First-principles data

Q: What does PET-OMat-S (machine-learned potential) give for Pt3 Ta1 (No. 69)?
A: The volume is 15.9 Å³/atom.
In experiments on Pt3 Ta1 (Pmmn), the volume is 15.39 Å³/atom (diffraction).

Q: What does BLYP give for ordered Sc0.5Al0.25Ga0.25N (No. 12) ((001) in-plane biaxial strain of +1.2%)?
A: The volume is 10.9 Å³/atom.

Q: What does Stillinger-Weber (force field) give for Zn5STe4 (I-4)?
A: The volume is 26.5 Å³/atom.

Q: What does r2SCAN meta-GGA give for Cd2 Te3 Zn1 (No. 156) ((0001) in-plane biaxial strain of +1%)?
A: The volume is 33.4 Å³/atom.

Q: What does r2SCAN-L give for Ti2GaN (P63/mmc)?
A: The volume is 12.9 Å³/atom.

Q: What does PET-OMat-S (machine-learned potential) give for Zr2TaNbGe2 (Immm) (+3% biaxial strain in the (001) plane)?
A: The volume is 19.6 Å³/atom.

Q: What does SevenNet-0 (machine-learned potential) give for Pt2CuZn (Pmm2)?
A: The volume is 14.6 Å³/atom.

Task: estimate the DFT (PBEsol) result for Hf1 Mg1 Pt1 Rh1 (No. 119).
Answer: volume 16.1 Å³/atom

Task: estimate the r2SCAN+SOC result for TaMoCN (R3m).
Answer: volume 10.8 Å³/atom

Q: What does DFT (PBEsol) give for gamma-LiAlO2?
A: The volume is 10.5 Å³/atom.
In the lab, LiAlO2 (P41212) shows a volume of 10.43 Å³/atom (345 K, diffraction).

Q: What does r2SCAN+D3(BJ) give for Al1 S1 Si1 (No. 166) (under 1 GPa)?
A: The volume is 20.8 Å³/atom.

Q: What does HSE06 hybrid DFT give for C1 O1 Zr2 (No. 123)?
A: The volume is 12.3 Å³/atom.

Task: estimate the HSE06+D3(BJ) result for Nb2 Te1 (No. 129).
Answer: volume 19.6 Å³/atom

Task: estimate the r2SCAN meta-GGA result for Mg1 Te1 (No. 136).
Answer: volume 35.2 Å³/atom
When Mg1 Te1 (P63mc) is measured, the volume is 32.42 Å³/atom (diffraction).

Task: estimate the DFT (PBEsol) result for Cs1 H2 O3 P1 S1 (No. 8).
Answer: volume 16.4 Å³/atom

Q: What does r2SCAN meta-GGA give for As5 Ga6 Sb1 (No. 25)?
A: The volume is 23.7 Å³/atom.

Q: What does HSE06 hybrid DFT give for Mn1 O6 Pd1 Sr4 (No. 12) (remark: doubtful)?
A: The volume is 15.1 Å³/atom.

Task: estimate the rVV10 result for H (No. 205) (remark: doubtful: two programs disagree under rVV10).
Answer: volume 9.3 Å³/atom

Task: estimate the vdW-DF-C09 result for Pt5 Ta1 (No. 12).
Answer: volume 15.3 Å³/atom

Task: estimate the PET-OMAD-S (machine-learned potential) result for Mg3Y2Hf (P4/mmm).
Answer: volume 24.3 Å³/atom

Q: What does r2SCAN+rVV10 give for Na2 Si1 Te4 Zn1 (No. 82)?
A: The volume is 31.9 Å³/atom.

Task: estimate the HSE06 hybrid DFT result for In2 Mg1 Sr1 Zn2 (No. 164).
Answer: volume 24.3 Å³/atom

Q: What does DFT (PBEsol) give for Ac1 Ag2 La1 Se4 (No. 10)?
A: The volume is 25.3 Å³/atom.

Task: estimate the DFT (PBEsol) result for Zr2ZnN (R-3m).
Answer: volume 15.7 Å³/atom

Q: What does r2SCAN meta-GGA give for N1 O2 Ta1 Zn1 (No. 140)?
A: The volume is 11.4 Å³/atom.

Task: estimate the r2SCAN meta-GGA result for SnSi3 (P-3m1).
Answer: volume 23.5 Å³/atom

Task: estimate the r2SCAN meta-GGA result for ordered Cs0.5Rb0.5LaO2 (No. 187).
Answer: volume 20.4 Å³/atom

Q: What does r2SCAN meta-GGA give for full-Heusler ScCo2Sn (under 5 GPa)?
A: The volume is 14.3 Å³/atom.
Experimentally, ScCo2Sn (Fm-3m) at ambient pressure has a volume of 14.81 Å³/atom (diffraction).

Task: estimate the optB86b-vdW result for VCuNi (P-6m2).
Answer: volume 11.8 Å³/atom

Q: What does HSE06 hybrid DFT give for ordered Sn0.3Ge0.6Si0.1 (No. 160)?
A: The volume is 26.1 Å³/atom.

Task: estimate the optB88-vdW result for Ru1 Zr3 (No. 71).
Answer: volume 19.9 Å³/atom

Q: What does DFT (PBEsol) give for Al1 H1 O3 Sr2 (No. 107) (under 6 GPa)?
A: The volume is 12.1 Å³/atom.